Be5TiN4 (space group Pmma, No. 51) by r2SCAN => theoretical density 3.45 g/cc, ΔE vs. competing phases 86 meV atom⁻¹, energy of cohesion 5.51 eV per atom
KNaCaTaAs3 (space group Pnma, No. 62) by HSE06 => theoretical Eg 1.5 eV
Pd3Pb3Bi4 (11-20) surface (space group R-3, No. 148) by r2SCAN+rVV10 => surface energy 0.6 J/m^2
Co2HfAl (2 2 1) surface (space group Fm-3m, No. 225) by r2SCAN => E_vac − EF 3.7 eV
Ga5O7(OH) (space group P6_3mc, No. 186), Zn_{Ga} defect by the study of a defect (r2SCAN, against HSE06's band edges, with one trapped carrier's self-interaction removed) => defect formation energy E_f (EF at midgap, most favorable chemical potentials) 0.71 eV
Sc2TiC2 (space group P-3m1, No. 164) by r2SCAN => ΔHf -0.7 eV per atom
Y3SnN (space group P6_3/mmc, No. 194) by r2SCAN => total magnetic moment per atom 0.3 μ_B/atom
CuAlSi2As4 (space group P-42m) by HSE06 => theoretical smallest direct gap 0.86 eV
chalcopyrite MgSiAs2 (space group I-42d, No. 122) by HSE06 => theoretical Eg 1.8 eV [experimental value: band gap = 1.83 eV]
Cu8NiIn7Te16 (space group P-4, No. 81) by r2SCAN => theoretical density 6.00 g/cc, ΔE vs. competing phases 17 meV atom⁻¹, energy of cohesion 3.10 eV per atom, DOS at the Fermi level 0.18 per eV per atom
pyrochlore Lu2V2O7 (space group Fd-3m), (211) surface, on: anion by r2SCAN+U => H adsorption energy at an anion site -1.15 eV
Zn4Ti3Ge3O16 (0 1 -2) surface (space group P-1, No. 2) by r2SCAN => surface energy 1.0 J/m^2
NaZnP (0001) surface (space group P6_3/mmc, No. 194) by r2SCAN => surface energy 0.5 J/m^2
BaAu2SnS4 (space group I222, No. 23) by r2SCAN => V/N 27 Å3/atom
KNa11BiNb3O16 (space group P1, No. 1) by HSE06 => theoretical smallest direct gap 3.82 eV
Cs2UO4 (0 0 1) surface (space group I4/mmm, No. 139) by r2SCAN+rVV10 => surface energy 0.2 J/m^2
Ga3AlO6 (space group Cm), interstitial H by derived from HSE06, and from the study of a defect (r2SCAN, against HSE06's band edges) => H⁺ formation energy at the hydrogen donor level 2.17 eV
TaNi4Be (space group P4/nmm, No. 129) by r2SCAN => shear modulus G 113 GPa, Young's modulus of elasticity 291 GPa
Au2HfIn (2 1 1) surface (space group Fm-3m, No. 225) by r2SCAN => surface energy 1.2 J/m^2
Li2Ba4OF8 (1 0 2) surface (space group P4/mmm, No. 123) by G₀W₀@r2SCAN, with the vacuum from r2SCAN (remark: the crystal distorts in a learned potential) => G0W0 ionization potential of the most stable surface 5.01 eV, electron affinity χ at the G_0W_0 level -0.50 eV
CsTa10Nb4W12S4 (space group P4/mmm, No. 123) by r2SCAN => theoretical density 13.54 g/cc, ΔE vs. competing phases 38 meV atom⁻¹, energy of cohesion 7.27 eV per atom, DOS at the Fermi level 0.60 per eV per atom
Hf3TaGaC3 (space group R3m) by r2SCAN => shear modulus G 137 GPa, Young's modulus of elasticity 332 GPa
CaTi4Sn3O12 (space group Pmmn, No. 59) by r2SCAN => V/N 14 Å3/atom
SrSbF7 (space group P-1, No. 2), ion: F, by: vacancy, directions: 1 by r2SCAN (on a learned potential's structures, which DFT didn't relax again where its forces were small, with any size correction from that potential's own relaxations) => migration energy for vacancy-mediated F diffusion along the most favorable pathway 0.36 eV